{"compound": "r-Al2Ti", "system": "under biaxial strain of +1.5% in the (001) plane, other dimensions fixed", "method": "LDA", "density of states N(E) averaged over approximately E_F ± 0.4 eV [states/eV per atom]": 0.478}
{"compound": "shandite-type Pb2Rh3S2", "system": "under biaxial strain of +0.8% in the (0001) plane", "method": "r2SCAN", "lattice constant a [Å]": 5.795, "c lattice constant [Å]": 13.85, "ρ [g/cc]": 9.736, "mean nearest-neighbor separation [Å]": 2.475, "minimum first-shell distance around Rh [Å]": 2.316, "longest Rh–neighbour distance in the first coordination sphere [Å]": 2.316, "measured": "unstrained Pb2Rh3S2 (rhombohedral, R-3m): a = 5.704 Å, density = 10.08 g/cm³ (calculated from X-ray cell)"}
{"compound": "Ca5Au4Mg", "space_group": "P4/mmm", "system": "+2.4% uniaxial strain along [001]", "method": "r2SCAN", "density of states N(E) averaged over approximately E_F ± 0.2 eV [states/eV per atom]": 0.674, "E_strain [meV atom⁻¹]": 1.386, "uniaxial normal stress (compression negative) [GPa]": 0.682}
{"compound": "Sn7Fe5", "space_group": "I4mm", "method": "LDA", "net spin moment [μB per atom]": 0.67}
{"compound": "silver gallium oxide", "space_group": "P3m1", "method": "PBEsol", "remark": "without LO-TO splitting", "highest phonon wavenumber at q = 0 (without LO–TO splitting) [1/cm]": 600, "measured": "AgGaO2 (3-layer polytype, R-3m): highest zone-centre phonon = 674 cm⁻¹ (powder, Raman)"}
{"compound": "Cu3Ag5", "space_group": "P2/m", "system": "under biaxial strain of +0.8% in the (001) plane", "method": "r2SCAN", "density of states N(E) averaged over approximately E_F ± 0.2 eV [states/eV per atom]": 0.301, "E_strain [meV atom⁻¹]": 0.897, "mean in-plane stress (negative in compression) [GPa]": 1.070}
{"compound": "A7 phosphorus", "method": "r2SCAN+rVV10", "reflectance at 589 nm [%]": 59.29, "optical constant n at 589 nm": 4.520, "k at 589 nm": 3.733, "optical constant n at 193 nm": 1.379, "k at 193 nm": 3.258, "measured": "P (white, I-43m): refractive index = 2.093 (at 657 nm)"}
{"compound": "ZnPb4S4Se", "space_group": "R3m", "method": "r2SCAN", "conduction-band effective mass [m₀]": 0.28}
{"compound": "Al2InAgTe4", "space_group": "I-4", "method": "SG4", "formation energy from the elements [eV per atom]": -0.16}
{"compound": "ZnFeTa4", "space_group": "P4/mmm", "method": "PBEsol", "ρ [g/cc]": 14.81, "mean nearest-neighbor separation [Å]": 2.691, "lattice constant a [Å]": 2.835, "c lattice constant [Å]": 11.79, "first-shell ⟨d⟩ at the Ta site [Å]": 2.878}
{"compound": "MoW2S4Te2", "space_group": "Cm", "method": "r2SCAN+D3(BJ)", "directionally averaged hole effective mass (harmonic mean) [m₀]": 0.838}
{"compound": "NbTaSe5", "space_group": "C2/m", "method": "MACE-MPA-0 (machine-learned potential)", "bulk modulus K [GPa]": 27}
{"compound": "HfWMn4", "space_group": "F-43m", "method": "r2SCAN", "ρ [g/cc]": 12.50, "mean nearest-neighbor separation [Å]": 2.518, "lattice constant a [Å]": 6.763, "average of the 16 shortest interatomic distances from the Hf site [Å]": 2.834}
{"compound": "ordered La4YSbSe0.5S1.5", "space_group": "C2/m", "method": "HSE06", "formation energy from the elements [eV per atom]": -1.27}
{"compound": "NiIr2Ru5", "space_group": "R-3m", "method": "MACE-MPA-0 (machine-learned potential)", "lowest optical phonon frequency at Γ (imaginary shown as negative) [1/cm]": 55.11}
{"compound": "V2MoTiN4", "space_group": "P-6m2", "method": "r2SCAN", "ρ [g/cc]": 6.772, "mean nearest-neighbor separation [Å]": 2.090, "lattice constant a [Å]": 2.821, "c lattice constant [Å]": 10.74, "average of the 6 shortest interatomic distances from the Ti site [Å]": 2.140}
{"compound": "Ga3Se2S", "space_group": "P3m1", "method": "PET-OMat-S+D3(BJ) (machine-learned potential)", "bulk modulus K [GPa]": 32}
{"compound": "ordered AgGaS0.5Se1.5", "space_group": "P1", "system": "P1-type order, 67% pairs of dissimilar atoms", "method": "PBEsol", "volume per atom [Å³ per atom]": 23.4}
{"compound": "Ag3Ni4Co", "space_group": "Cmm2", "system": "cell parameters taken from CoNi4Cu3", "method": "PBEsol", "mean nearest-neighbor separation [Å]": 2.345, "average of the 12 shortest interatomic distances from the Ag site [Å]": 2.498}
{"compound": "C20H19NO4", "space_group": "P-1", "method": "r2SCAN+D3(BJ)", "remark": "doubtful", "directionally averaged hole effective mass (harmonic mean) [m₀]": 4.611}
{"compound": "Zn2BaAs2", "space_group": "P-3m1", "system": "under biaxial strain of -1% in the (0001) plane", "method": "r2SCAN-L", "E_onset (α = 10 μm⁻¹) [eV]": 1.612, "reflectance at 589 nm [%]": 40.80, "optical constant n at 589 nm": 3.970, "k at 589 nm": 1.459, "optical constant n at 193 nm": 1.058, "k at 193 nm": 2.223}
{"compound": "Hf4ZrS8Te2", "space_group": "P3m1", "method": "rVV10", "remark": "without LO-TO splitting", "highest phonon wavenumber at q = 0 (without LO–TO splitting) [1/cm]": 315}
{"compound": "GaIn5Sb6", "space_group": "C222", "system": "under biaxial strain of +1% in the (010) plane", "method": "r2SCAN", "volume per atom [Å³ per atom]": 34.4}
{"compound": "Co2NiCu", "space_group": "P21/m", "method": "PBEsol", "bulk modulus K [GPa]": 217}